DFT results

With MACE-MPA-0 (machine-learned potential), we obtain for KCd2Mg2As3 in R-3m a bulk modulus B of 33 GPa. With PET-OMAD-S (machine-learned potential), we obtain for monoclinic HfNbSnS6 in Cm, #8 (remark: doubtful: it includes the strain energy of another functional's geometry) an E_f of -0.99 eV per atom. Calculations on HfFeCoIn in F-43m (on the lattice of TiFeCoIn) with PET-OMat-S (machine-learned potential) yield a lowest zone-center optical phonon frequency (negative if imaginary) of 186.6 cm^-1. Calculations on triclinic C7H5Br2NO2 in P-1, #2 (-1% uniaxial strain along [010]) with r2SCAN+rVV10 (remark: doubtful) yield a CBM effective mass of 5.13 m0. Calculations on rhombohedral Cu3TaS3Te in R3m, #160 (-2% uniaxial strain along [1-100]) with DFT-PBEsol yield an atomic volume of 21.1 Å³/atom. As measured, Ba2In2O5 (Ima2) has an optical gap of 2.94 eV (at an unstated temperature, by diffuse reflectance spectroscopy, on a polycrystal). Calculations on orthorhombic barium indate (+1% biaxial strain in the (001) plane, other dimensions held) with DFT-HSE06 yield a calculated VBM–CBM gap of 2.13 eV. As measured, unstrained BiNbO4 (P-1) has a volume of 13.55 Å³/atom (diffraction). With DFT-PBEsol, we obtain for orthorhombic BiNbO4 (bismuth niobate) in Cmc2_1, #36 (-2% uniaxial strain along [100]) an atomic volume of 13.7 Å³/atom. Calculations on Ti5WRu4 in P4/mmm (at 8 GPa) with DFT (LDA) yield a calculated VBM–CBM gap of 0.00 eV. Calculations on monoclinic La4Pt2Pd2As3P in Cm, #8 (Cm order) with DFT-HSE06 yield a calculated VBM–CBM gap of 0.00 eV. With SCAN+rVV10, we obtain for trigonal TiSnPtS6 in P-31c, #163 a CBM effective mass of 1.07 m0. With OFR2, we obtain for Cd2SnSiAs2Sb2 in P1 (remark: doubtful: it includes the strain energy of another functional's geometry) an E_f of -0.06 eV per atom. Calculations on trigonal Cr4ZrSe8 in P-3m1, #164 with PBEsol+SOC yield a magnetic moment of 0.83 μ_B/atom. With DFT-PBEsol, we obtain for hexagonal ZrNi6Zn in P-6m2, #187 an atomic volume of 11.8 Å³/atom. With GLLB-SC, we obtain for C5H4Br2OS2 in C2/c (at 2 GPa) a hole effective mass (harmonic mean over directions) of 0.929 m0. With DFT (LDA), we obtain for orthorhombic Au3In in Pmmn, #59 (+1.5% shear strain between [010] and [100]) an average DOS within approximately ±0.2 eV of the Fermi level of 0.306 states/eV per atom. With BLYP, we obtain for TaRu in P4/mmm (at 12 GPa) an average DOS within approximately ±0.2 eV of the Fermi level of 1.056 states/eV per atom and an average band velocity magnitude at EF of 4.819 10⁵ m/s. Calculations on monoclinic FeAu2Ag6 in C2/m, #12 with DFT (LDA) (remark: doubtful: it includes the strain energy of another functional's geometry) yield an E_f of 0.11 eV per atom. With DFT-r2SCAN, we obtain for orthorhombic Co3Cu5 in Pmm2, #25 an average DOS within approximately ±0.2 eV of the Fermi level of 0.559 states/eV per atom, a spin polarization ratio near the Fermi energy of -46.50 % and a largest on-site spin moment of 1.923 μ_B. With DFT-PBEsol, we obtain for tetragonal Zr8Cr in I4/mmm, #139 (remark: without LO-TO splitting) a highest optical phonon frequency at Γ of 199 cm^-1. Calculations on rhombohedral CdHgZn3Se5 in R3m, #160 with DFT-PBEsol (remark: doubtful: the gap is so narrow that the bands may be crossed or inverted) yield a calculated Eg^dir of 0.134 eV. With HSE12s, we obtain for CoNiAgCu in Pmm2 (remark: doubtful) an atomic volume of 14.3 Å³/atom. With TASK, we obtain for Mg2Pb5S5Se2 in Cm a CBM effective mass of 0.30 m0. In experiments on C20H20F6O4PS12 (P-1) at ambient pressure, the volume is 12.20 Å³/atom (293 K, diffraction). Calculations on triclinic C20H20F6O4PS12 in P-1, #2 (at 1.5 GPa) with r2SCAN+D3(BJ) yield an atomic volume of 10.8 Å³/atom. Calculations on trigonal Sr2MgSe3 in P-3m1, #164 with DFT-HSE06 yield an atomic volume of 27.0 Å³/atom. With rev-vdW-DF2, we obtain for rhombohedral FeGe6Se3Te4 in R3m, #160 an E_f of -0.08 eV per atom. Calculations on rhombohedral SnSi3O6 in R3, #146 with rev-vdW-DF2 yield a CBM effective mass of 1.39 m0. Calculations on tetragonal BaMg2LaNi in P4/mmm, #123 with DFT-PBEsol yield an E_f of -0.12 eV per atom. Calculations on CuAu-I-type PtMn (+2.25% uniaxial strain along [100], other dimensions held) with HISS yield a magnetic moment of 0.00 μ_B/atom. With DFT-PBEsol, we obtain for tetragonal La4Cu4O4SSe3 in P4mm, #99 (+0.8% uniaxial strain along [110]) a hole effective mass (harmonic mean over directions) of 0.587 m0, a total energy per atom referenced to zero strain of 0.450 meV per atom and a uniaxial stress (tension positive) of 1.112 GPa. Calculations on monoclinic C3H5AuFN in P2_1/m, #11 with SevenNet-l3i5+D3(BJ) (machine-learned potential) yield an E_f of -0.19 eV per atom. With PBEsol+D3, we obtain for ZnSiO3 in R32 (-0.5% biaxial strain in the (0001) plane) (remark: doubtful) a hole effective mass (harmonic mean over directions) of 1.275 m0. With rev-vdW-DF2, we obtain for trigonal Sn2S3Te in P3m1, #156 a unit-cell parameter a of 3.766 Å, a c of 12.30 Å, a density of 5.068 g/cc, an average nearest-neighbor distance ⟨dNN⟩ of 2.675 Å, a shortest bond length from Te to its first coordination sphere of 2.955 Å and a longest Te–X distance (X = first-shell neighbor) of 2.955 Å.